DFT results

Q: What does WC give for a Sn-for-As substitution (Sn_As) (site 2 of 5) in ordered Ga₀.₆Al₀.₄As (R3m, no. 160) (20% Sn-doped)?
A: The theoretical HOMO-LUMO gap is 0.000 eV.

Task: estimate the GGA-PBE result for the (110) face of rocksalt titanium(III) nitride (film thickness 17.8 Å) (remark: doubtful: it includes the strain energy of another functional's geometry).
Answer: γ_surf 2.65 J m⁻²

Q: What does GGA-PBEsol give for a Fe-for-Ni substitution (Fe_Ni) (6-fold site) in LaNiZn (P31m, no. 157) (1 out of 9)?
A: The DOS near E_F (about ±0.4 eV) is 0.717 states/eV per atom, the spin polarization near the Fermi level is -5.43 %, the total magnetic moment per cell is 1.41 μ_B and the highest spin moment of any atom is 1.865 μ_B.

Task: estimate the CHGNet 0.3.0 (machine-learned potential) result for fcc cobalt metal.
Answer: average volume per atom 10.8 Å3/atom
Measurements on it find a volume of 11.13 Å³/atom (291 K, diffraction).

Q: What does DFT-LDA give for the (110) surface of SrSi2 (I41/amd) (4.6 Å film)?
A: The γ_surf is 0.82 J m⁻².

Task: estimate the PBE0@PBE result for the (010) face of monoclinic gallium sesquiselenide (film thickness 5.8 Å).
Answer: conduction band minimum below the vacuum level 3.51 eV

Q: What does PBE+D3(BJ) give for a neutral Cl interstitial (Clᵢ) in rocksalt caesium chloride (Fm3̄m, no. 225) (32-site supercell, μ_Cs at the Cs-rich limit) (remark: doubtful: it includes the strain energy of another functional's geometry)?
A: The ΔE_f is 5.54 eV.

Task: estimate the GGA-PBEsol result for a neutral Si vacancy (V_Si) (site 2 of 2) in ordered Ge₀.₂₅Si₀.₇₅O₂ (Cmmm, no. 65) (supercell of 24 atoms) (remark: doubtful: the moment doesn't fit the electron count, so bands are partly filled on this k-mesh).
Answer: theoretical max. energy gap near E_F 3.955 eV and theoretical HOMO-LUMO gap 0.000 eV

Task: estimate the GGA-PBEsol result for the (100) face of Ga₃As₂Sb (I4̄m2, no. 119) (film thickness 4.1 Å).
Answer: average nearest-neighbor distance ⟨d_NN⟩ 2.439 Å and shortest interatomic distance 2.392 Å

Q: What does GGA-PBE give for a 2D sheet of ordered Ba₀.₅Sr₀.₅HfSe₆?
A: The theoretical band gap E_g is 0.00 eV.

Task: estimate the GGA-PBE result for the (101̄0) face of BiPd (P6₃/mmc, no. 194) (film thickness 3.7 Å).
Answer: DOS near E_F (about ±0.2 eV) 0.710 states/eV per atom

Q: What does rev-vdW-DF2 give for Co₄Cu₇Si (P4̄3m, no. 215)?
A: The theoretical band gap E_g is 0.00 eV.

Task: estimate the HSE06@PBE result for Al₄GeO₈ (C2/m, no. 12).
Answer: theoretical minimum vertical band gap 5.966 eV

Task: estimate the PBEsol+D3 result for Se substituting for Sb (next to 4 Ga) in In3Ga3As4Sb2 (P3m1) (1 in 6) (remark: doubtful).
Answer: theoretical HOMO-LUMO gap 0.000 eV

Q: What does GGA-PBE give for Sn₂Ge₂C (Cm, no. 8) (remark: doubtful)?
A: The DOS near E_F (about ±0.2 eV) is 0.101 states/eV per atom.

Q: What does GGA-PBE give for the (111) face of body-centered cubic molybdenum (film thickness 6.4 Å)?
A: The DOS near E_F (about ±0.2 eV) is 1.087 states/eV per atom.

Task: estimate the rigid-ion Morse (force field) result for ordered Mg₀.₇₅Zn₀.₂₅O (P3m1, no. 156).
Answer: average volume per atom 12.0 Å3/atom

Task: estimate the vdW-DF result for Ta₃Mn₃Sb₂ (Pmm2, no. 25).
Answer: net magnetic moment μ 0.71 Bohr magnetons per atom

Q: What does revPBE give for Ba₃TiMoO₈ (R3m, no. 160) (remark: doubtful: it includes the strain energy of another functional's geometry)?
A: The formation energy is -2.66 eV/atom.

Q: What does r²SCAN give for hcp Y (P63/mmc)?
A: The average volume per atom is 33.5 Å3/atom.
In experiments on Y (P63/mmc), the volume is 33.18 Å³/atom (diffraction).

Q: What does PBE+D3(BJ) give for ZrSnS2Se2 (Pm)?
A: The formation energy is -0.93 eV/atom.

Task: estimate the r²SCAN result for the (100) face of VWN₂ (Imm2, no. 44) (film thickness 8.5 Å).
Answer: work function φ 4.61 eV

Task: estimate the DFT-LDA result for a neutral Zn vacancy (next to 4 Cd, 4 Pt and 4 Zn) in LiPt3CdZn3 (P-4m2) (32-atom cell).
Answer: DOS near E_F (about ±0.4 eV) 0.341 states/eV per atom

Task: estimate the GGA-PBE result for Zr₂TiC₃ (Immm, no. 71).
Answer: mass per unit volume 6.059 g/cc, average nearest-neighbor distance ⟨d_NN⟩ 2.271 Å, lattice constant a 3.251 Å, b 4.610 Å, unit-cell parameter c 9.738 Å and mean interatomic distance between zirconium and its 6 nearest neighbouring atoms 2.317 Å

Task: estimate the DFT-LDA result for AlNbN2Br2 (Pm) (remark: doubtful: it includes the strain energy of another functional's geometry).
Answer: formation energy -1.14 eV/atom

Q: What does GGA-PBEsol give for the (112̄0) face of thallium indium sulfide-III (film thickness 7.7 Å)?
A: The conduction band minimum below the vacuum level is 3.99 eV.

Q: What does PBE+D3 give for the (010) face of Cd₂ZnS₂Se (Imm2, no. 44) (film thickness 18.2 Å)?
A: The conduction band minimum below the vacuum level is 4.32 eV.

Q: What does rVV10 give for a sheet of NiO8ICl (R3) (1 layer) (remark: doubtful)?
A: The conduction band minimum below the vacuum level is 7.19 eV.

Task: estimate the EAM (force field) result for the (110) face of L10 CoPt (P4/mmm, no. 123) (film thickness 9.4 Å).
Answer: γ_surf 2.56 J m⁻²

Task: estimate the rev-vdW-DF2 result for the (100) face of InAl₂P₃ (Cmc2₁, no. 36) (film thickness 17.9 Å).
Answer: VBM depth below vacuum 5.71 eV

Q: What does WC give for the (100) face of InGa₂PAs₂ (Imm2, no. 44) (film thickness 8.1 Å) (remark: doubtful: it includes the strain energy of another functional's geometry)?
A: The γ_surf is 0.67 J m⁻².

Q: What does MACE-MPA-0 (machine-learned potential) give for the (110) face of ordered Sn₀.₅Ge₀.₅ (F4̄3m, no. 216) (H-terminated 4.4 Å slab)?
A: The surface formation energy with respect to the bulk and H₂ molecules is 0.350 J m⁻².